Computed values

With optB88-vdW, we obtain for Ba3SrAu2O (space group Cmmm) (remark: doubtful: it includes the strain energy of another functional's geometry) a formation energy of -1.26 eV per atom.
With PBEsol, we obtain for Ruddlesden–Popper Ti2Sr3O7 (space group I4/mmm, #139) a volume of 12.7 Å³ per atom. In the lab, Ti2Sr3O7 (I4/mmm) shows a volume of 12.92 Å³/atom (diffraction).
With PBEsol, we obtain for CaKClBr2 (space group Cmcm, #63) a bulk modulus of 22 GPa.
With r2SCAN, we obtain for Mn3FePd4 (space group P2/m) (+0.5% biaxial strain in the (001) plane) a density of states within about 0.2 eV of the Fermi level of 0.491 states/eV per atom, a spin polarisation near the Fermi level of -52.71 % and a largest spin moment on one atom of 4.065 μB.
With r2SCAN+rVV10, we obtain for CoMoV3Ti3 (space group R3, #146) a volume of 14.2 Å³ per atom.
With HSE06, we obtain for Au2KCsCl8 (space group C2, #5) (+4.5% shear deformation between [010] and [001]) a calculated smallest direct gap of 3.333 eV, an energy relative to the unstrained cell of 1.122 meV/atom and a shear stress of 0.248 GPa.
Calculations on cubic TiS2 (space group Fd-3m, #227) with MACE-MPA-0 (machine-learned potential) yield a formation energy of -1.26 eV per atom. In experiments on TiS2 (α, P-3m1), the formation enthalpy is -97.3 kcal/mol (298 K).
With PBEsol, we obtain for PdSrSi2 (space group Cmcm, #63) a density of states within about 0.2 eV of the Fermi level of 0.435 states/eV per atom.
With PBEsol+DMFT, we obtain for CrRu3Ta2N6 (space group C2/m, #12) a calculated band gap of 0.00 eV.
With PET-OMat-S+D3(BJ) (machine-learned potential), we obtain for Cd5HgSe4Te2 (space group P3m1) a shear modulus (Hill average) of 12.99 GPa, a Young's modulus (Hill average) of 35.57 GPa, an elastic constant C11 of 62.92 GPa, an elastic constant C12 of 38.66 GPa, an elastic constant C13 of 32.75 GPa and an elastic constant C33 of 73.01 GPa.
With r2SCAN-L, we obtain for Pt2RhAg5 (space group P3m1, #156) (keeping the Fe5RhPt2 lattice) a density of states within about 0.2 eV of the Fermi level of 0.581 states/eV per atom.
With SG4, we obtain for CdMg4S4Te (space group I4/m, #87) a formation energy of -1.07 eV per atom.